Computed values

We ran r2SCAN meta-GGA on monoclinic CrZn$_6$Ga$_6$ (space group C2/m, no. 12) and found that its net spin moment is 0.25 Bohr magnetons per atom.

When hexagonal Y$_3$Ni$_2$Ag$_3$ (space group P$\bar{6}$2m, no. 189) (ε$_{biax}$ = -2% in the (0001) plane) is calculated with PBEsol+DMFT, the computed energy gap is 0.00 eV.

We ran HISS on FeSi-type RuSi (ε$_{biax}$ = +1.5% in the (111) plane) and found that its computed energy gap is 0.99 eV. In the lab, unstrained RuSi (P213) shows a band gap of 0.31 eV (activated resistivity).

When rhombohedral Rh$_2$NiAl$_4$ (space group R$\bar{3}$m, no. 166) is calculated with SevenNet-l3i5 (machine-learned potential), the atomic volume is 14.5 Å^3/atom.

We ran r2SCAN meta-GGA on rhombohedral MgCoNi$_3$O$_8$ (space group R$\bar{3}$m, no. 166) (ε$_{biax}$ = -3% in the (11$\bar{2}$0) plane) and found that its strain perpendicular to the (11$\bar{2}$0) plane is 1.546 %.

We ran MACE-MPA-0 (machine-learned potential) on tetragonal Mg$_3$Au$_4$Ga (space group P4/mmm, no. 123) and found that its single-crystal elastic constant C44 is 14.22 GPa, its VRH Poisson's ratio is 0.414, its speed of sound (longitudinal, polycrystalline) is 2.956 km s⁻¹, its v$_t$ (polycrystal) is 1.135 km s⁻¹ and its Debye temperature from elastic constants is 146.5 K.

When cubic AuPbAs (space group P2$_1$3, no. 198) is calculated with PET-OMAD-S (machine-learned potential), the wavenumber of the lowest-lying optical phonon at the Brillouin zone centre (negative if imaginary) is 35.52 1/cm.

We ran r2SCAN+D3(BJ) on trigonal TiNb$_3$S$_4$Se$_4$ (space group P3m1, no. 156) (at 3 GPa) (remark: doubtful) and found that its average DOS within approximately ±0.4 eV of the Fermi level is 0.361 states/eV per atom and its maximum local spin moment is 0.521 Bohr magnetons.

When tetragonal UCu$_2$Ge$_2$ (space group I4/mmm, no. 139) is calculated with DFT-LDA (remark: doubtful: it includes the strain energy of another functional's geometry), the ΔE$_f$ is -0.12 eV per atom.

We ran SevenNet-l3i5 (machine-learned potential) on BaReF6 (space group R-3) (remark: without LO-TO splitting) and found that its top zone-centre optical mode is 586 1/cm.

When orthorhombic Ta$_3$VCo$_2$ (space group Fmm2, no. 42) (uniaxial strain ∥ [001]: +1.5%) is calculated with optPBE-vdW, the average DOS within approximately ±0.2 eV of the Fermi level is 0.958 states/eV per atom, the E$_{strain}$ is 1.800 meV/atom and the uniaxial stress (tension positive) is 2.553 GPa.

We ran MS2 on cubic NaBaHgBi (space group F$\bar{4}$3m, no. 216) (ε$_{biax}$ = +1% in the (111) plane) (remark: doubtful) and found that its CBM effective mass is 0.17 m_0.

We ran DFT (PBEsol) on tetragonal YbMn$_2$Ge$_2$ (space group I4/mmm, no. 139) (remark: not the ground state; 4f moments left out) and found that its net spin moment is 0.79 Bohr magnetons per atom.

When BaCaNi2Si2 (space group P4mm) is calculated with r2SCAN meta-GGA, the ΔE$_f$ is -0.53 eV per atom.

When In5AlP5Sb (space group Pmm2) (-2% uniaxial strain along [100]) is calculated with r2SCAN meta-GGA, the cell length a is 4.114 Å, the b lattice parameter is 4.199 Å, the length of lattice vector c is 17.98 Å, the volumetric mass density is 4.692 g/cm^3, the nearest-neighbor distance averaged over all atoms is 2.534 Å and the smallest first-neighbour distance of aluminum is 2.409 Å.

When ilmenite NiTiO$_3$ is calculated with DFT (PBEsol), the atomic volume is 9.8 Å^3/atom. As measured, it has a volume of 10.08 Å³/atom (diffraction).

When orthorhombic MgCd$_2$SnO$_4$ (space group Imm2, no. 44) (at 10 GPa) is calculated with HSE06 hybrid DFT, the computed energy gap is 0.00 eV.

We ran HSE06 hybrid DFT on cubic Sr$_2$FeZnO$_6$ (space group Fm$\bar{3}$m, no. 225) (at 6 GPa) and found that its computed energy gap is 0.00 eV.

When Ti5Co4Ag (space group P4/mmm) is calculated with DFT (PBEsol), the atomic volume is 13.5 Å^3/atom.

When hexagonal V$_5$Ge (space group P$\bar{6}$2m, no. 189) (in the unit cell of Ti$_5$Ge) is calculated with DFT-LDA, the average DOS within approximately ±0.2 eV of the Fermi level is 1.753 states/eV per atom.

When trigonal NaLiZnS$_2$ (space group P3m1, no. 156) (ε$_{biax}$ = -0.75% in the (0001) plane) is calculated with HSE06 hybrid DFT, the computed energy gap is 3.09 eV. Experimentally, unstrained NaLiZnS2 (alloy, P-3m1) has a band gap of 3.41 eV (UV-Vis transmission).

When trigonal FeMnCo$_2$Pd$_8$ (space group P$\bar{3}$1m, no. 162) is calculated with HISS, the average DOS within approximately ±0.4 eV of the Fermi level is 0.337 states/eV per atom, the spin polarisation of the electronic states near the Fermi level is -31.78 % and the maximum local spin moment is 4.423 Bohr magnetons.

We ran r2SCAN meta-GGA on monoclinic Ta$_5$Ag$_3$ (space group C2/m, no. 12) and found that its ΔE$_f$ is 0.43 eV per atom.

When chalcopyrite AgGaS$_2$ (ε$_{biax}$ = +2.4% in the (100) plane) is calculated with HSE06 hybrid DFT, the computed energy gap is 2.21 eV. Experimentally, unstrained AgGaS2 (I-42d) has a band gap of 2.7 eV (77 K, photoluminescence excitation).